Calculated properties

r²SCAN+U run on PdCrO4 in C2/c finished: net moment = 0.00 μB/atom
r²SCAN run on Ni4GaSi7 in P-43m finished: net moment = 0.00 μB/atom
r²SCAN run on Ga1 Pt1 Yb1 Zn1 in Pnma finished: net moment = 0.00 μB/atom
r²SCAN+rVV10 run on Al6 As4 S2 Se2 Zn1 in I4̄m2 finished: net moment = 0.00 μB/atom
r²SCAN run on MgZr6Ga in Fm-3m finished: net moment = 0.00 μB/atom
r²SCAN run on Co3 Ir1 in P2/m finished: net moment = 1.50 μB/atom
r²SCAN run on Zr5Hg4C2N2 in P-3m1 finished: net moment = 0.00 μB/atom
HSE run on Mg7 O9 Ti1 in I4/mcm finished: net moment = 0.00 μB/atom
r²SCAN+rVV10 run on Cs1 Cu2 Li1 S4 in I4̄2m finished: net moment = 0.00 μB/atom
r²SCAN run on B2 Np1 in P6/mmm finished: net moment = 0.96 μB/atom; vs experiment: saturation moment per atom 0.1 μB (AlB2 type, approximate, magnetization)
r²SCAN run on RaBiO2(BO3) in P-62c finished: net moment = 0.00 μB/atom
r²SCAN run on Cd1 Li2 O4 Ti1 in I4̄2m finished: net moment = 0.00 μB/atom
r²SCAN run on B5 Ga1 Ni12 in Immm finished: net moment = 0.00 μB/atom
r²SCAN run on Zn2SnGeN4 in Pmn21 finished: net moment = 0.00 μB/atom
r²SCAN+rVV10 run on Ge1 Pb2 Sn1 Te4 in Pm finished: net moment = 0.00 μB/atom
r²SCAN+D4 run on Bi1 Cu2 S4 Sb1 in Pm finished: net moment = 0.00 μB/atom
r²SCAN run on As1 La1 O1 Pd1 in R3̄m finished: net moment = 0.00 μB/atom
r²SCAN run on Lu2Sc2Si2C in I4/mmm finished: net moment = 0.00 μB/atom
r²SCAN run on Au11 Cu5 Pd2 Pt2 in C2/m finished: net moment = 0.00 μB/atom
r²SCAN run on N2 Nb3 P2 in P6̄m2 finished: net moment = 0.00 μB/atom
r²SCAN run on Al2 Pd1 in I4/mmm finished: net moment = 0.00 μB/atom
r²SCAN run on Ni1 Rh2 in P6₃/mmc finished: net moment = 0.86 μB/atom
r²SCAN run on O6 Sc2 W1 in P2₁/c finished: net moment = 0.00 μB/atom
r²SCAN run on Hf2 Li2 N4 Sr1 in R3̄m finished: net moment = 0.00 μB/atom
r²SCAN run on Cu3 O12 Ta1 Ti4 in P6₃/mcm finished: net moment = 0.00 μB/atom
r²SCAN+D4 run on S3 Sc2 in C2/m finished: net moment = 0.00 μB/atom
r²SCAN run on Cu1 Pt2 S4 in Fd3̄m finished: net moment = 0.00 μB/atom
r²SCAN run on Hf3 N1 Os2 Ta1 in Fd3̄m finished: net moment = 0.00 μB/atom
r²SCAN run on Nd3Ni2In2Sn5 in Cmmm (remark: 4f moments left out) finished: net moment = 0.00 μB/atom
r²SCAN+rVV10 run on Ge1 Li2 Sr1 Te4 in I4̄2m finished: net moment = 0.00 μB/atom
r²SCAN+rVV10 run on Nb5 Te4 W1 in Cmmm finished: net moment = 0.00 μB/atom
r²SCAN run on FeNi3 in I4/mmm finished: net moment = 1.27 μB/atom; vs experiment: FeNi3 (Pm-3m): saturation moment per atom 1.183 μB (magnetic induction)